{"compound": "tetragonal barium molybdate", "expt.": "Debye temperature 295 K (calorimetric, relaxation calorimetry at very low temperatures)", "method": "DFT (PBEsol)", "c33 [GPa]": 84.15, "c44 [GPa]": 27.80, "Poisson's ratio (Voigt–Reuss–Hill average)": 0.325, "speed of sound (longitudinal, polycrystalline) [km s⁻¹]": 4.389, "transverse sound velocity vt of the polycrystalline aggregate [km s⁻¹]": 2.237, "Debye temperature ΘD from the average sound velocity [K]": 294.1}
{"compound": "CrRu5Si4", "space_group": "#123", "method": "DFT (PBEsol)", "remark": "not the ground state", "c33 [GPa]": 439.2, "c44 [GPa]": 107.3, "largest atomic spin magnetic moment [μB]": 1.795, "Poisson's ratio (Voigt–Reuss–Hill average)": 0.281, "speed of sound (longitudinal, polycrystalline) [km s⁻¹]": 6.758, "transverse sound velocity vt of the polycrystalline aggregate [km s⁻¹]": 3.728}